Cu2Co3Pt (Cmmm); SCAN; electronic density of states near the Fermi level (within about 0.2 eV): 0.584 states/eV per atom; spin polarization ratio near the Fermi energy: -53.54 %; maximum local spin moment: 1.991 μ_B
TaIrSi2 (Pmc2_1); TPSS; atomic volume: 14.5 A^3/atom
KTaS3 (R3m); PET-OMAD-S (machine-learned potential) (remark: doubtful; without LO-TO splitting); top zone-centre optical mode: 345 cm⁻¹
gray selenium (Se), P = 6 GPa; PBE+D3(BJ); volumetric strain: -13.56 %
chromium tantalate (I4_1md), +2.4% (110) biaxial strain, out-of-plane dimension fixed; DFT-PBEsol; magnetization M: 0.50 μB/atom
Rb2Fe2Nb4O13 (C2/m); PBE+U; atomic volume: 15.1 A^3/atom
Cu3PSb (P-6m2), P = 15 GPa; DFT-r2SCAN (remark: doubtful: the k-mesh, or the interpolation on it, may be too coarse); electronic density of states near the Fermi level (within about 0.2 eV): 0.598 states/eV per atom
YSc2N3 (C2/c); PET-OMat-S (machine-learned potential); formation enthalpy: -1.86 eV per atom
Ta3NbC2 (P2_1/m); WC; electronic density of states near the Fermi level (within about 0.4 eV): 0.335 states/eV per atom
W4SSe6Te (Cm), -2.25% biaxial strain in the (100) plane, other dimensions held; GFN1-xTB (tight binding); mh* (harmonic average over directions): 0.760 m0; strain energy per atom: 12.48 meV/atom; ⟨σ∥⟩ (tension positive): -5.046 GPa
ScPb2NbO6 (Amm2), -1% isotropic strain within the (001) plane; LAK; strain energy per atom: 2.667 meV/atom; ⟨σ∥⟩ (tension positive): -2.684 GPa
NbWS3Te (P3m1), +1.6% (0001) biaxial strain, out-of-plane dimension fixed; rev-vdW-DF2; electronic density of states near the Fermi level (within about 0.2 eV): 0.482 states/eV per atom
Sc2GeSiO7 (Cm), +1.6% isotropic strain within the (001) plane; DFT-PBEsol; strain energy per atom: 3.445 meV/atom; ⟨σ∥⟩ (tension positive): 2.917 GPa
WOS (Cmmm), uniaxial [100] strain of +2%; DFT-PBEsol; a: 7.039 Å; unit-cell parameter b: 8.420 Å; cell parameter along the c axis: 2.885 Å; theoretical density: 9.007 g/cm3; average nearest-neighbour interatomic distance: 2.133 Å; shortest bond length from S to its first coordination sphere: 2.331 Å
In5N2Sb3 (I-4m2), +1.6% biaxial strain in the (001) plane; revPBE+D3(BJ); electronic density of states near the Fermi level (within about 0.2 eV): 0.344 states/eV per atom
hexagonal cadmium selenide; revPBE+D3; polycrystalline shear modulus in the Voigt-Reuss-Hill approximation: 10.70 GPa; VRH-averaged elastic modulus E: 29.99 GPa; C11: 65.22 GPa; C12: 46.60 GPa; C13: 40.34 GPa [observed: shear modulus 15.29 GPa (polycrystal, 295 K, from pulse-echo speeds of sound), Young's modulus 50 GPa, C11 74.1 GPa, C12 46.09 GPa (single crystal, 298 K), C13 39.3 GPa (hexagonal, single crystal, constant electric field)]
Sr2TeCl2 (Ibam); PET-MAD-S 1.6+D3(BJ) (machine-learned potential) (remark: without LO-TO splitting); top zone-centre optical mode: 225 cm⁻¹
MnCr2S4 (C2/m), -1.2% uniaxial strain along [010]; DFT-PBEsol; maximum local spin moment: 3.431 μ_B; strain energy per atom: 1.019 meV/atom; σ (uniaxial, tension positive): -0.954 GPa [observed: unstrained MnCr2S4 (Fd-3m): ordered moment 4.7 μB (powder, for Mn, 4.2 K, neutron diffraction)]
In2AlSb2As (Imm2); DFT-PBEsol; atomic volume: 30.3 A^3/atom
WSSe, 2D sheet; DFT (LDA); calculated Eg: 1.82 eV
MnFe3 (C2/m), uniaxial [001] strain of +3%; RPBE; electronic density of states near the Fermi level (within about 0.4 eV): 1.122 states/eV per atom; maximum local spin moment: 2.140 μ_B
TaTi3Si3Ge (Pmm2), +1.2% biaxial strain in the (001) plane; AM05; calculated Eg: 0.00 eV
Cs3CrO3 (P213); PBE+U; maximum local spin moment: 2.850 μ_B
In3GaTe4 (Cmmm); DFT-PBEsol; Debye temperature from elastic wave velocities: 182.1 K